DFT results

crystal & space group & method & calculated E$_g$ [eV] & lab value \\
\hline
K$_2$RuO$_3$ (potassium ruthenium oxide) & P6$_3$/m & DFT-r2SCAN & 1.97 & - \\
Cr1 S3 Sb1 & Pnma & DFT-HSE06 & 1.63 & band gap = 0.9 eV (resistivity against temperature) \\
RbCaCdBr$_5$ (rubidium calcium cadmium bromide) & C2/c & DFT-HSE06 & 4.59 & - \\
Sr3GaBi & C2/m & DFT-HSE06 & 0.00 & - \\
Sr$_2$TcO$_4$ (strontium technetium oxide) & I4/mmm & GW (G₀W₀@r2SCAN) & 2.14 & - \\
intermetallic LaPtGa$_2$ & Cmcm & DFT-r2SCAN & 0.00 & - \\
Cl2 Co1 F2 K2 & C2/m & DFT-HSE06 & 4.78 & - \\
Y2Pd3Sn5 & Cmc21 & DFT-r2SCAN & 0.00 & - \\